Computed values

- stannite Cu2ZnGeSe4 (I-42m): r²SCAN ∂Eg/∂p 47.6 meV/GPa, calculated dE_g/d ln V -3.24 eV, calculated direct band gap deformation potential ∂Eg,dir/∂ln V -3.24 eV, bulk modulus B 68.1 GPa
- O2RbSc (P6_3/mmc): r²SCAN atomic volume 14.6 Å³/atom [measured: volume = 14.63 Å³/atom (diffraction)]
- Pr3Cu3Sb4 (I-43d): r²SCAN atomic volume 23.6 Å³/atom
- CdMgTe2 (Pmn2_1): r2SCAN+rVV10 elastic constant C44 10.7 GPa, elastic constant C55 11.0 GPa, elastic constant C66 12.4 GPa
- Cl6PuTl (R-3): HSE (remark: HSE06's gap comes out well under the semilocal one, so its electrons may have settled in another state) calculated band-gap energy 0.28 eV
- ZrPdZn2 (Pmmn): r²SCAN NN Pd–Zn separation 2.65 Å, NN Zr–Zn separation 2.76 Å
- CHKN4O (P2_1/c): r2SCAN+rVV10 shear modulus G 9.9 GPa, Young's modulus 24.9 GPa, Poisson ratio 0.26, theoretical density 2.10 g/cm³, bulk modulus B 12.4 GPa, A^U 7.2
- PtTe5 (C2/m): r2SCAN+rVV10 width of the energy range where the principal components of Re ε differ in sign 0.00 eV, mean imaginary dielectric constant ε₂ due to interband transitions at wavelengths of 800 to 2500 nm 80
- Ga2Ir2Mg (P4/mbm): r²SCAN Ga quadrupolar coupling constant CQ (absolute value) 23.4 MHz, highest ν_NQR(Ga) 12.1 MHz
- S6Sc4Sr (Cmcm): r²SCAN elastic constant C44 37.8 GPa, elastic constant C55 48.7 GPa, elastic constant C66 69.1 GPa
- Ca2GeS3 (Immm): r²SCAN calculated band-gap energy 1.77 eV
- B6Hf2Zr (P6/mmm): r²SCAN elastic constant C11 607 GPa, elastic constant C12 59.8 GPa, elastic constant C13 122 GPa, elastic constant C33 455 GPa, elastic constant C44 265 GPa